Compound, Symmetry, Case, Method, Remark, Result, expt.
scandium gold oxide ScAuO2, "P63/mmc, hexagonal", -, PET-OMat-S (machine-learned potential), -, volume 14.2 Å³ per atom, -
copper silver aluminum oxide CuAgAl2O4, "P-6m2, hexagonal", 1 + 1 superlattice, r2SCAN meta-GGA, -, volume 10.5 Å³ per atom, -
TaNb2W2Mo, Cmmm, -, r2SCAN meta-GGA, without LO-TO splitting, highest zone-center phonon 235 cm⁻¹, -
Sr2Ca4TeSe5, "C2, monoclinic", -, DFT (PBEsol), without LO-TO splitting, highest zone-center phonon 227 cm⁻¹, -
Ni3AgN, Pm-3m, -3% biaxial strain in the (001) plane, DFT (PBEsol), -, volume 10.4 Å³ per atom, -
Ta10CoCu, C2/m, -, r2SCAN meta-GGA, -, mean distance from Cu to its 8 nearest neighbours 2.790 Å; mean distance from Co to its 8 nearest neighbours 2.751 Å, -
barium strontium silicide Ba3SrSi8, "R32, rhombohedral", -, DFT (PBEsol), -, bulk modulus 59 GPa, -
AgI, P-3m1, -, PBEsol+D3(BJ), -, volume 29.0 Å³ per atom, AgI (P6mm): volume = 34.45 Å³/atom (diffraction)